Computed values

Formula	Space group	System	Method	Remark	Result	measured
ScCoSi2	Cmcm, #63	-	r2SCAN meta-GGA	-	bulk modulus B0 139 GPa	-
Sr2GeSiAs4	C2/c, #15	-	the study of doping limits (r²SCAN, against HSE06's band edges)	-	n-type Fermi-level pinning position below the conduction band edge 0.17 eV	-
Sm2Sc2SnSiO	C2/m	-	r2SCAN meta-GGA	-	bulk modulus B0 89 GPa	-
DyAl3C3	P63/mmc, #194	-	r2SCAN meta-GGA	4f moments left out	total magnetic moment per atom 0.00 μB/atom	-
Lu3Ga5O12	Ia-3d	-	r2SCAN meta-GGA	-	bulk modulus B0 182 GPa	-
Fe4Pt3Au(111)	P4/mmm, #123	-	r2SCAN meta-GGA	-	surface energy γ 2.04 J m⁻²	-
CoTe3(11-21)	P-31m, #162	spin polarisation off	r²SCAN+rVV10	-	WF 5.03 eV	-
CdBeTe2	P-42c, #112	interstitial hydrogen (H_i)	r²SCAN+rVV10, against HSE06's band edges	-	donor level below the CBM 1.82 eV; energy of the defect's acceptor level (E_VBM = 0) 0.75 eV; distance of the deepest charge transition level from the closer band edge 0.75 eV; formation energy of interstitial H⁺ with the Fermi level at the valence band maximum 1.29 eV	-
CoIr2	P63/mmc, #194	-	DFT-LDA	-	atomic volume 12.7 A^3/atom	-
In2Ga4O9	P-3c1	-	r2SCAN meta-GGA	-	total magnetic moment per atom 0.00 μB/atom	-
Ca3SnSe4	Pm-3m, #221	-	HSE06 hybrid DFT	-	calculated direct gap Eg^dir 0.32 eV; calculated band gap in the presence of spin-orbit coupling 0.00 eV	-
germanium disulfide(0001)	R-3m, #166	-	r²SCAN+rVV10	-	ionisation energy 5.03 eV	-
TlMg7RhSn15O40	P1	-	HSE06 hybrid DFT	-	calculated band gap Eg 1.89 eV	-
GaAlO3	Pna21, #33	-	r2SCAN meta-GGA	-	atomic volume 8.8 A^3/atom	-
Pb7Ti3O7I12	P-3, #147	-	r2SCAN meta-GGA	-	ρ_calc 5.42 g cm⁻³; E_compound − E_competing phases 39 meV per atom; E_coh 3.94 eV/atom	-
beta-copper(I) iodide	P-3m1, #164	-	r²SCAN+D4	-	bulk modulus B0 23 GPa	CuI (F-43m): bulk modulus 36.6 GPa (powder, high-pressure neutron diffraction)
BaSnN2	P212121, #19	-	r²SCAN+rVV10	-	formation energy from the elements -0.52 eV/atom	-
HgW7Si14N28	P-6, #174	-	r2SCAN meta-GGA	-	total magnetic moment per atom 0.00 μB/atom	-
Ta4MnAl7	R-3m, #166	-	r2SCAN meta-GGA	-	ρ_calc 8.77 g cm⁻³; E_compound − E_competing phases 10 meV per atom; E_coh 5.37 eV/atom; DOS(EF) 0.31 per eV per atom	-
PtSn4(01-12)	P3121, #152	-	r2SCAN meta-GGA	-	WF 4.29 eV	PtSn4 (orthorhombic PtSn4, Ccce): work function 4.7 eV (film, (010) face, photoemission secondary electron cut-off)
Ag7Cu8Al16S32Br	Cmm2	-	r2SCAN meta-GGA	-	ρ_calc 3.66 g cm⁻³; E_compound − E_competing phases 73 meV per atom; E_coh 4.07 eV/atom	-
potassium cuprate(III)	Cmcm, #63	-	r2SCAN meta-GGA	-	ρ_calc 3.24 g cm⁻³; E_compound − E_competing phases -82 meV per atom; E_coh 3.77 eV/atom	-
reidite-type hafnium silicate	-	-	r²SCAN0	-	total magnetic moment per atom 0.00 μB/atom	-
Cu19Sn20I	P3m1, #156	-	r²SCAN+rVV10	-	atomic volume 19.3 A^3/atom	-